We ran PBEsol+SOC on GeSi₇ (Cm, no. 8) and found that its volume per atom is 20.3 Å3/atom.

We ran r²SCAN+D3(BJ)+SOC on stannite-type copper cadmium tin sulfide and found that its volume per atom is 20.8 Å3/atom.

We ran LDA+U on PdErSb (F4̄3m, no. 216) and found that its volume per atom is 22.0 Å3/atom.

We ran PET-OMAD-S (machine-learned potential) on V4SiGe3 (R3) and found that its volume per atom is 13.7 Å3/atom.

When Ag₂PbSiSTe₃ (Cm, no. 8) is calculated with BEEF-vdW, the volume per atom is 31.2 Å3/atom.

When SrAl2S4 (I422) is calculated with SG4, the volume per atom is 22.7 Å3/atom.

When ScPd2Mg2 (P-3m1) is calculated with HSE06 hybrid DFT, the volume per atom is 19.6 Å3/atom.

We ran HISS on WP2 (Cmc21) (-2% biaxial strain in the (001) plane) and found that its volume per atom is 14.0 Å3/atom. Experimentally, unstrained WP2 (Cmc21) has a volume of 14.64 Å³/atom (diffraction).

When MgBa₂H₆ (P3̄m1, no. 164) is calculated with r2SCAN meta-GGA, the volume per atom is 14.1 Å3/atom.

We ran BEEF-vdW on CuRh₃Mg₄ (R3̄m, no. 166) and found that its volume per atom is 15.5 Å3/atom.

We ran SevenNet-l3i5 (machine-learned potential) on Sc2PdAuAg2 (Amm2) and found that its volume per atom is 18.5 Å3/atom.

We ran DFT (PBEsol) on SnMgPb₂Te₄ (P4mm, no. 99) and found that its volume per atom is 31.2 Å3/atom.